Calculated properties

r²SCAN+U gives Ruddlesden-Popper Sr3Fe2O7 a pressure shift rate of the highest-frequency vibrational mode of 8.1 cm-1/GPa, a Grüneisen parameter of the highest-frequency mode of 2.03, a lowest mode Grüneisen constant from 50 cm-1 upwards of 1.0 and a B of 138 GPa.
r2SCAN predicts that DyNi4Cd (F-43m, No. 216) has a pressure shift rate of the highest-frequency vibrational mode of 5.0 cm-1/GPa, a Grüneisen parameter of the highest-frequency mode of 2.44, a lowest mode Grüneisen constant from 50 cm-1 upwards of 0.8 and a B of 146 GPa.
r2SCAN predicts that ThCr2Si2-type BaNi2As2 has a pressure shift rate of the highest-frequency vibrational mode of 3.7 cm-1/GPa, a Grüneisen parameter of the highest-frequency mode of 1.07, a lowest mode Grüneisen constant from 50 cm-1 upwards of 1.06 and a B of 71 GPa.
r²SCAN+U gives Ba2NiRuO6 (R-3m, No. 166) (remark: In frozen waves, with the same functional and other k-points, the mode nearest to the one at 205 cm⁻¹ lies at 217, so that frequency is doubtful; In frozen waves, with the same functional and other k-points, the mode nearest to the one at 485 cm⁻¹ lies at 509, so that frequency is doubtful) a pressure shift rate of the highest-frequency vibrational mode of 4.9 cm-1/GPa, a Grüneisen parameter of the highest-frequency mode of 0.85, a lowest mode Grüneisen constant from 50 cm-1 upwards of 0.32 and a B of 119 GPa.
r²SCAN+rVV10 predicts that AgCd2AlTe4 (I-42m, No. 121) has a pressure shift rate of the highest-frequency vibrational mode of 8.8 cm-1/GPa, a Grüneisen parameter of the highest-frequency mode of 1.32, a lowest mode Grüneisen constant from 50 cm-1 upwards of -0.9 and a B of 46 GPa.
r2SCAN predicts that MgAlO(PO4) (P2_1/c, No. 14) has a pressure shift rate of the highest-frequency vibrational mode of 2.8 cm-1/GPa, a Grüneisen parameter of the highest-frequency mode of 0.22, a lowest mode Grüneisen constant from 50 cm-1 upwards of -3.9 and a B of 90 GPa.
r2SCAN gives Sn3O4 (P42/mbc) a pressure shift rate of the highest-frequency vibrational mode of 5.7 cm-1/GPa, a Grüneisen parameter of the highest-frequency mode of 0.59, a lowest mode Grüneisen constant from 50 cm-1 upwards of -3.1 and a B of 64 GPa.
r2SCAN gives LaRhSi (P2_13, No. 198) a pressure shift rate of the highest-frequency vibrational mode of 5.2 cm-1/GPa, a Grüneisen parameter of the highest-frequency mode of 1.43, a lowest mode Grüneisen constant from 50 cm-1 upwards of -0.2 and a B of 106 GPa.
Measurements on Ge3N4 (P63/m) find a bulk modulus of 218 GPa (β). r2SCAN predicts that beta-Ge3N4 (P6_3/m, No. 176) has a pressure shift rate of the highest-frequency vibrational mode of 5.9 cm-1/GPa, a Grüneisen parameter of the highest-frequency mode of 1.29, a lowest mode Grüneisen constant from 50 cm-1 upwards of -3.4 and a B of 199 GPa.
r2SCAN gives CaCu5-type LaCu5 a pressure shift rate of the highest-frequency vibrational mode of 5.0 cm-1/GPa, a Grüneisen parameter of the highest-frequency mode of 2.22, a lowest mode Grüneisen constant from 50 cm-1 upwards of 0.5 and a B of 107 GPa.
r2SCAN gives Dy4CrGa12 (Im-3m, No. 229) a pressure shift rate of the highest-frequency vibrational mode of 6.4 cm-1/GPa, a Grüneisen parameter of the highest-frequency mode of 2.11, a lowest mode Grüneisen constant from 50 cm-1 upwards of 1.4 and a B of 80 GPa.
r2SCAN gives In3GaO6 (Ia-3, No. 206) a pressure shift rate of the highest-frequency vibrational mode of 5.5 cm-1/GPa, a Grüneisen parameter of the highest-frequency mode of 1.50, a lowest mode Grüneisen constant from 50 cm-1 upwards of 0.2 and a B of 177 GPa.
r2SCAN predicts that Nb4B3C2 (Cmcm, No. 63) has a pressure shift rate of the highest-frequency vibrational mode of 4.0 cm-1/GPa, a Grüneisen parameter of the highest-frequency mode of 1.52, a lowest mode Grüneisen constant from 50 cm-1 upwards of 0.9 and a B of 293 GPa.
r²SCAN+rVV10 predicts that 1T-PtSe2 has a pressure shift rate of the highest-frequency vibrational mode of -1.8 cm-1/GPa, a Grüneisen parameter of the highest-frequency mode of -0.17, a lowest mode Grüneisen constant from 50 cm-1 upwards of -0.18 and a B of 21 GPa.
r2SCAN gives Ti2Sn (P6_3/mmc, No. 194) a pressure shift rate of the highest-frequency vibrational mode of 3.8 cm-1/GPa, a Grüneisen parameter of the highest-frequency mode of 1.62, a lowest mode Grüneisen constant from 50 cm-1 upwards of 0.1 and a B of 121 GPa.
Experiment gives InSb (zincblende, F-43m) a bulk modulus of 47 GPa. r²SCAN+rVV10 predicts that wurtzite InSb has a pressure shift rate of the highest-frequency vibrational mode of 5.0 cm-1/GPa, a Grüneisen parameter of the highest-frequency mode of 1.28, a lowest mode Grüneisen constant from 50 cm-1 upwards of 0.6 and a B of 45 GPa.
r2SCAN predicts that Ru3IrO8 (Immm, No. 71) has a pressure shift rate of the highest-frequency vibrational mode of 5.0 cm-1/GPa, a Grüneisen parameter of the highest-frequency mode of 1.82, a lowest mode Grüneisen constant from 50 cm-1 upwards of -2.55 and a B of 259 GPa.
r2SCAN gives InGa3O6 (Cm, No. 8) a pressure shift rate of the highest-frequency vibrational mode of 3.7 cm-1/GPa, a Grüneisen parameter of the highest-frequency mode of 0.41 and a B of 86 GPa.
r²SCAN+rVV10 predicts that Si2Se (Cmcm) has a pressure shift rate of the highest-frequency vibrational mode of 5.1 cm-1/GPa, a Grüneisen parameter of the highest-frequency mode of 0.32, a lowest mode Grüneisen constant from 50 cm-1 upwards of -1.5 and a B of 33 GPa.
r2SCAN predicts that PdGaCrO6 (P42nm) has a pressure shift rate of the highest-frequency vibrational mode of 5.6 cm-1/GPa, a Grüneisen parameter of the highest-frequency mode of 1.72, a lowest mode Grüneisen constant from 50 cm-1 upwards of -4.7 and a B of 230 GPa.
When Ba(N3)2 (P21/m) is measured, the bulk modulus is 42 GPa. r2SCAN gives Ba(N3)2 (P2_1/m, No. 11) a pressure shift rate of the highest-frequency vibrational mode of 6.2 cm-1/GPa, a Grüneisen parameter of the highest-frequency mode of 0.11, a lowest mode Grüneisen constant from 50 cm-1 upwards of -0.5 and a B of 39 GPa.
When LaCrO3 (Pnma) is measured, the bulk modulus is 188 GPa (high-pressure neutron powder diffraction at room temperature). r²SCAN+U gives orthorhombic LaCrO3 a pressure shift rate of the highest-frequency vibrational mode of 6.8 cm-1/GPa, a Grüneisen parameter of the highest-frequency mode of 1.72, a lowest mode Grüneisen constant from 50 cm-1 upwards of -3.5 and a B of 185 GPa.
r2SCAN gives Zr3Cu4Si4 (Immm, No. 71) a pressure shift rate of the highest-frequency vibrational mode of 4.4 cm-1/GPa, a Grüneisen parameter of the highest-frequency mode of 1.72, a lowest mode Grüneisen constant from 50 cm-1 upwards of 1.3 and a B of 156 GPa.
In the lab, BiSb3Te6 (alloy, R-3m) shows a bulk modulus of 39 GPa (ultrasonic pulse-echo). r²SCAN+rVV10 gives BiSb3Te6 (R-3m, No. 166) a pressure shift rate of the highest-frequency vibrational mode of 2.1 cm-1/GPa, a Grüneisen parameter of the highest-frequency mode of 0.30, a lowest mode Grüneisen constant from 50 cm-1 upwards of 0.1 and a B of 28 GPa.
r²SCAN+U+rVV10 gives MnRe2O8 (C2/m, No. 12) a pressure shift rate of the highest-frequency vibrational mode of -0.7 cm-1/GPa, a Grüneisen parameter of the highest-frequency mode of -0.01, a lowest mode Grüneisen constant from 50 cm-1 upwards of -0.41 and a B of 16 GPa.
r2SCAN predicts that Sc9Al3N2 (P-3m1) has a pressure shift rate of the highest-frequency vibrational mode of 8.5 cm-1/GPa, a Grüneisen parameter of the highest-frequency mode of 1.60, a lowest mode Grüneisen constant from 50 cm-1 upwards of 0.51 and a B of 92 GPa.
r2SCAN gives ScFeSi (Pnma, No. 62) a pressure shift rate of the highest-frequency vibrational mode of 4.7 cm-1/GPa, a Grüneisen parameter of the highest-frequency mode of 1.37, a lowest mode Grüneisen constant from 50 cm-1 upwards of 0.9 and a B of 111 GPa.
r2SCAN gives CaMg2As2 (P-3m1) a pressure shift rate of the highest-frequency vibrational mode of 4.5 cm-1/GPa, a Grüneisen parameter of the highest-frequency mode of 0.86, a lowest mode Grüneisen constant from 50 cm-1 upwards of 0.86 and a B of 55 GPa.
r2SCAN predicts that CaRu2P2 (I4/mmm, No. 139) has a pressure shift rate of the highest-frequency vibrational mode of 3.0 cm-1/GPa, a Grüneisen parameter of the highest-frequency mode of 0.66, a lowest mode Grüneisen constant from 50 cm-1 upwards of 0.64 and a B of 84 GPa.
r2SCAN predicts that Ba3Y2O6 (I4/mmm, No. 139) has a pressure shift rate of the highest-frequency vibrational mode of 6.5 cm-1/GPa, a Grüneisen parameter of the highest-frequency mode of 1.04, a lowest mode Grüneisen constant from 50 cm-1 upwards of -0.05 and a B of 91 GPa.
r²SCAN+rVV10 gives In2TeSe (P-6m2) a pressure shift rate of the highest-frequency vibrational mode of 4.9 cm-1/GPa, a Grüneisen parameter of the highest-frequency mode of 0.53, a lowest mode Grüneisen constant from 50 cm-1 upwards of 0.4 and a B of 23 GPa.
r2SCAN predicts that CuNb2O6 (Pbcn) has a pressure shift rate of the highest-frequency vibrational mode of -0.6 cm-1/GPa, a Grüneisen parameter of the highest-frequency mode of -0.09 and a B of 129 GPa.